DFT results

Compound & Space group & System & Method & Remark & Result & measured \\
\hline
BaNb2O6 (barium metaniobate) & Pmma & - & DFT (LDA) & - & calculated smallest valence-to-conduction band gap at the same k-point 2.466 eV & BaNb2O6 (C2221): band gap = 3.77 eV (powder, diffuse reflectance) \\
Li2MgCdBi2 & P-4m2 & - & DFT (LDA) & - & formation energy per atom -0.33 eV atom⁻¹ & - \\
Nb5W & P4/mmm & - & SCAN+rVV10 & - & mean atomic volume 17.3 A^3/atom & - \\
ScHf4Fe5 & P4/mmm & at the lattice parameters of ScTa4Fe5 & TPSS & - & average DOS within approximately ±0.2 eV of the Fermi level 0.279 states/eV per atom & - \\
Re2S3Se & R3m & - & DFT (LDA) & - & average DOS within approximately ±0.4 eV of the Fermi level 0.843 states/eV per atom & - \\
Zr3Ir2RhIn3 & P-62m & - & DFT-r2SCAN & - & density 10.86 g/cm^3; average nearest-neighbor distance ⟨d_NN⟩ 2.779 angstrom; unit cell dimension a 7.697 angstrom; lattice constant c 3.296 angstrom; mean In-site bond distance (CN = 4) 2.750 angstrom & - \\
Sc2SbAs & R-3m & - & OFR2 & - & average DOS within approximately ±0.2 eV of the Fermi level 0.166 states/eV per atom; mean carrier speed at the Fermi energy 6.529 10⁵ m/s & - \\
WNi2Si3 & Pmc21 & -1.5% biaxial strain in the (100) plane & optB88-vdW & - & average DOS within approximately ±0.4 eV of the Fermi level 0.234 states/eV per atom & - \\
Hf2Ni2Zn3 & C2/m & - & MACE-MPA-0 (machine-learned potential) & - & lowest zone-center optical phonon frequency (negative if imaginary) 91.56 cm-1 & - \\
Fr2KScCl6 & Fm-3m & - & PET-MAD-S 1.6 (machine-learned potential) & without LO-TO splitting & top zone-centre optical mode 293 cm-1 & - \\
Cl (chlorine) & Cmce & - & PET-OMat-S+D3(BJ) (machine-learned potential) & - & mean atomic volume 26.7 A^3/atom & volume = 29.05 Å³/atom (diffraction) \\
In2O6BrCl & R3m & - & DFT-HSE06 & - & calculated energy band gap 4.12 eV & - \\
In3GaS4 & Cm & biaxially strained by +2% in the (100) plane & r²SCAN+D3(BJ) & - & mean atomic volume 25.8 A^3/atom & - \\
Cr3Fe & Pm-3n & - & DFT-HSE06 & doubtful & average DOS within approximately ±0.2 eV of the Fermi level 1.068 states/eV per atom; G_Hill 125.7 GPa; polycrystalline Young's modulus (Hill) 330.4 GPa; elastic stiffness coefficient c11 540.1 GPa; elastic stiffness coefficient c12 173.8 GPa; elastic stiffness coefficient c44 97.33 GPa & - \\
Ba4PTe2Br & I4/mmm & - & PET-OMAD-S+D3(BJ) (machine-learned potential) & - & G_Hill 17.96 GPa; polycrystalline Young's modulus (Hill) 45.59 GPa; elastic stiffness coefficient c11 90.97 GPa; elastic stiffness coefficient c12 6.09 GPa; elastic stiffness coefficient c13 8.58 GPa; elastic stiffness coefficient c33 69.91 GPa & - \\
NiPtIr12 & P-1 & - & DFT-HSE06 & - & calculated energy band gap 0.00 eV & - \\
Ag5In2Sn2 & P-3m1 & under 0.5 GPa pressure & DFT-r2SCAN & - & mean atomic volume 21.1 A^3/atom & - \\
MoO3 (molybdenum trioxide) & Cmcm & -1% [100] uniaxial strain & rev-vdW-DF2 & - & mean atomic volume 12.7 A^3/atom & unstrained MoO3 (Pnma): volume = 12.69 Å³/atom (diffraction) \\
SnTe (tin telluride) & Pnma & +1% [010] uniaxial strain & DFT-HSE06 & - & calculated energy band gap 0.52 eV & unstrained SnTe (rock salt, Fm-3m): band gap = 0.18 eV \\
SbS & P-3m1 & - & vdW-DF3-opt2 & - & mean atomic volume 25.4 A^3/atom & - \\
MoAu3Ni & C2/c & - & EAM (force field) & - & mean atomic volume 16.0 A^3/atom & - \\
Ni3Co4Pt3 & P3m1 & - & DFT-PBEsol & - & average DOS within approximately ±0.2 eV of the Fermi level 1.163 states/eV per atom; spin polarization around the Fermi energy -69.57 %; highest spin magnetic moment among all atomic sites 1.899 μB & - \\
FeGeO2 & P4/nmm & at the lattice parameters of SnGeO2 & r²SCAN+rVV10 & - & highest spin magnetic moment among all atomic sites 3.644 μB & - \\
W2FeB2 & P4/mbm & - & TPSS & - & mean atomic volume 10.4 A^3/atom & - \\
C8H18N2Te4 & C2/m & under 2 GPa pressure & rVV10 & - & reciprocal of the direction-averaged inverse hole effective mass 1.949 m₀ & - \\
Li4TeO5 & I4/m & - & DFT-r2SCAN & - & formation energy per atom -1.89 eV atom⁻¹ & - \\
D019 WIr3 & - & +6.75% [11-20]/[1-100] shear strain & mBEEF & - & calculated energy band gap 0.00 eV & - \\
V2SnPt2S10 & Cm & at the lattice parameters of V2SnPt2Se10 & PBEsol+DMFT & - & calculated energy band gap 0.00 eV & - \\
Sb2S2Se & R-3m & - & DFT (LDA) & doubtful: it relaxed to a cell whose proportions differ from the given one's by over 8% & elastic stiffness coefficient c44 45.44 GPa; Poisson's ratio (Voigt–Reuss–Hill average) 0.240 & - \\
BaSrCd2Zn2N4 & Amm2 & - & PET-MAD-S 1.6 (machine-learned potential) & without LO-TO splitting & top zone-centre optical mode 706 cm-1 & - \\
VPd5 & Cmmm & - & DFT-r2SCAN & - & mean atomic volume 14.7 A^3/atom & - \\
LuNiSi & I41md & at the lattice parameters of CeNiSi & DFT-PBEsol & - & bulk modulus K 86 GPa & - \\